According to SevenNet-0 (machine-learned potential), CoAg2 in P-3m1 (remark: not the ground state) has a B$_{0}$ of 104 GPa.

According to MACE-MPA-0 (machine-learned potential), Al$_{4}$As$_{3}$P in P$\bar{4}$3m has a lowest optical phonon frequency at Γ (imaginary shown as negative) of 104.7 cm-1.

At the GGA-PBEsol level, Mo2FeCsO8 in P-3m1 shows a ΔE$_{f}$ of -1.93 eV atom⁻¹.

According to vdW-DF-C09, MnNiP2S6 in C2 (+2.4% biaxial strain in the (001) plane) has a net spin moment of 0.30 μ_B/atom.

According to HSE06@PBE, La$_{2}$Se$_{2}$HI in Pmm2 has a calculated band-gap energy of 0.94 eV.

At the PBE+D3(BJ) level, RuCoBr$_{6}$ (ruthenium cobalt bromide) in P$\bar{3}$1m shows a largest atomic spin magnetic moment of 0.659 μ_B.

According to GGA-PBE, NiSi (nickel monosilicide) in F$\bar{4}$3m has a D(E) averaged from about 0.2 eV below to about 0.2 eV above E$_{F}$ of 0.492 states/eV per atom, an average electron speed at the Fermi level of 8.319 10⁵ m/s and a ΔE (vs. Pnma phase) of 736.7 meV atom⁻¹.

At the GGA-PBE level, HfWN$_{2}$ (hafnium tungsten nitride) in P$\bar{6}$ (-0.75% biaxial strain in the (0001) plane) shows a unit cell dimension a of 5.214 Å, a cell length c of 5.878 Å, a crystallographic density D$_{x}$ of 14.05 g/cc, an avg. NN distance r$_{NN}$ of 2.093 Å, a min. N–1NN distance of 2.008 Å and a d$_{max}$ from N to its first coordination shell of 2.217 Å.

According to bond-order (force field), ZnCdTe2 in P-4m2 (remark: without LO-TO splitting) has a highest Γ-point phonon frequency of 236 cm-1.

According to GGA-PBEsol, intermetallic LaCeLi$_{2}$Sn$_{2}$ in P$\bar{6}$m2 (on the lattice of LaCeCu2Sn2) has an avg. NN distance r$_{NN}$ of 2.822 Å and a mean bond length between the Li site and its 3 nearest neighbours of 2.613 Å.

At the LDA (VWN) level, L10 PtFe in P4/mmm (at 6 GPa) shows a D(E) averaged from about 0.4 eV below to about 0.4 eV above E$_{F}$ of 1.259 states/eV per atom and a largest atomic spin magnetic moment of 2.779 μ_B. Experiment gives PtFe (P4/mmm) an ordered moment of 2.8 μB (for Fe, by neutron diffraction, on a bulk sample).

At the PBEsol+SOC level, SnGeSe$_{2}$ in R$\bar{3}$m (+1% biaxial strain in the (0001) plane) shows a strain energy of 1.348 meV atom⁻¹ and a mean in-plane stress σ$_{∥}$ (positive = tensile) of 0.897 GPa.

At the PET-MAD-S 1.6 (machine-learned potential) level, SrCaF$_{4}$ (strontium calcium fluoride) in R$\bar{3}$m shows a ΔE$_{f}$ of -4.26 eV atom⁻¹.

According to LDA, Ag2Te in I4/mmm (remark: doubtful: it relaxed to a cell whose proportions differ from the given one's by over 8%) has a cell volume per atom of 23.3 Å³ per atom. In the lab, Ag2Te (P21/c) shows a volume of 22.61 Å³/atom (diffraction).

According to PET-OMat-S (machine-learned potential), InGaP$_{2}$ (indium gallium phosphide) in P3m1 (+0.8% biaxial strain in the (0001) plane) has a strain energy of 1.400 meV atom⁻¹ and a mean in-plane stress σ$_{∥}$ (positive = tensile) of 1.167 GPa.

According to GGA-PBE, Y2CO in R-3m has a cell volume per atom of 15.4 Å³ per atom.

At the GGA-PBEsol level, HfMoO$_{5}$ (hafnium molybdenum oxide) in C2/m (-0.8% uniaxial strain along [100]) shows a unit cell dimension a of 7.647 Å, a cell length b of 7.734 Å, a cell length c of 6.957 Å, a crystallographic density D$_{x}$ of 5.990 g/cc, an avg. NN distance r$_{NN}$ of 1.872 Å and a min. Mo–1NN distance of 1.775 Å.

At the GGA-PBE level, intermetallic Ag$_{2}$CoAl in Fm$\bar{3}$m shows a ΔE$_{f}$ of 0.17 eV atom⁻¹.

According to AM05, Fe4GeSi3 in R3 (+3% biaxial strain in the (0001) plane) has a net spin moment of 0.43 μ_B/atom.

According to r²SCAN, hcp Co in P63/mmc has a net spin moment of 1.76 μ_B/atom. In experiments on it, the saturation moment per atom is 1.715 μB (hcp, 0 K).

According to EAM (force field), intermetallic FePt$_{2}$Ni in Pmmm (remark: without LO-TO splitting) has a highest Γ-point phonon frequency of 240 cm-1.

At the GGA-PBE level, marcasite iron disulfide (-1% biaxial strain in the (001) plane) shows a unit cell dimension a of 4.392 Å, a cell length b of 5.357 Å, a cell length c of 3.407 Å, a crystallographic density D$_{x}$ of 4.970 g/cc, an avg. NN distance r$_{NN}$ of 2.208 Å and a min. S–1NN distance of 2.208 Å. Experiment gives FeS2 (Pnnm) a = 4.445, b = 5.425, c = 3.386 Å (diffraction, on the paper's own axes). Experiment gives unstrained FeS2 (orthorhombic, Pnnm) a density of 4.87 g/cm³.

At the PBE+U level, AgFe$_{2}$Al$_{3}$O$_{8}$ (silver iron aluminum oxide) in R3m shows a cell volume per atom of 10.6 Å³ per atom.

At the GGA-PBE level, Hg$_{2}$SSe in P3m1 (+2.4% biaxial strain in the (0001) plane, other dimensions held) shows an avg. NN distance r$_{NN}$ of 2.666 Å, a min. Hg–1NN distance of 2.619 Å and a d$_{max}$ from Hg to its first coordination shell of 2.746 Å.

At the PET-MAD-S 1.6 (machine-learned potential) level, HfTa2NbC4 in R3m (remark: without LO-TO splitting) shows a highest Γ-point phonon frequency of 655 cm-1.

According to EAM (force field), intermetallic AuPdNi$_{2}$ in I$\bar{4}$m2 has an arithmetic mean of the Voigt and Reuss shear moduli of 36.05 GPa, a Hill-averaged Young's modulus of 99.77 GPa, an elastic stiffness coefficient c$_{11}$ of 163.1 GPa, an elastic stiffness coefficient c$_{12}$ of 138.2 GPa, an elastic stiffness coefficient c$_{13}$ of 128.0 GPa and an elastic stiffness coefficient c$_{33}$ of 175.7 GPa.

At the GFN1-xTB (tight binding) level, Sn$_{3}$Ge$_{5}$ (tin germanide) in P3m1 (at 2 GPa) (remark: without LO-TO splitting) shows a highest Γ-point phonon frequency of 250 cm-1.

According to GGA-PBEsol, Ge$_{2}$ZrTiO$_{6}$ in Pmm2 has a ΔE$_{f}$ of -2.27 eV atom⁻¹.

At the GGA-PBEsol level, InS (indium monosulfide) in Pnma shows a ΔE (vs. Pnnm phase) of 91.84 meV atom⁻¹.

At the GGA-PBE level, FeSi-type RuSi in P213 shows an arithmetic mean of the Voigt and Reuss shear moduli of 100.4 GPa, a Hill-averaged Young's modulus of 259.5 GPa, an elastic stiffness coefficient c$_{11}$ of 293.3 GPa, an elastic stiffness coefficient c$_{12}$ of 164.9 GPa and an elastic stiffness coefficient c$_{44}$ of 135.6 GPa.

At the PBE+U level, EuSi$_{4}$O$_{9}$ in P$\bar{6}$c2 shows a ΔE$_{f}$ of -3.26 eV atom⁻¹.

At the GGA-PBEsol level, In3AlN4 in P3m1 (remark: doubtful: the gap is so narrow that the bands may be inverted) shows a reciprocal of the direction-averaged inverse hole effective mass of 0.118 mₑ.